{"compound": "RuTe2", "space_group": "Pa-3", "method": "r²SCAN", "cell volume per atom [Å³/atom]": 22.2, "lab value": "volume = 21.75 Å³/atom (diffraction)"}
{"compound": "MnHfO2F2", "space_group": "I41md", "method": "r²SCAN+U", "cell volume per atom [Å³/atom]": 13.0}
{"compound": "Na2Li3B5O10", "space_group": "No. 14", "method": "r²SCAN", "cell volume per atom [Å³/atom]": 9.7}
{"compound": "rubidium copper cobalt oxide (Rb3CuCoO5)", "space_group": "No. 1", "method": "r²SCAN", "cell volume per atom [Å³/atom]": 19.9}